DFT results

* IMgSbSe₂ (C2/m), (100)-oriented surface, 13.2 Å thick film: GW (G0W0@PBEsol) calculated bandgap 1.9 eV
* calcium silicon nitride (I-42d), (110)-oriented surface, 3.7 Å thick film: HSE06 calculated bandgap 3.2 eV; vs measured: bulk CaSiN2 (Pbca): optical gap 4.5 eV (at an unstated temperature, by diffuse reflectance)
* Ag₃Cu (P4/nmm), (100)-oriented surface, 5.7 Å thick film: HSE06 calculated bandgap 0.0 eV
* TaNb9 (P4/mmm): rMS-RPBEl calculated bandgap 0.0 eV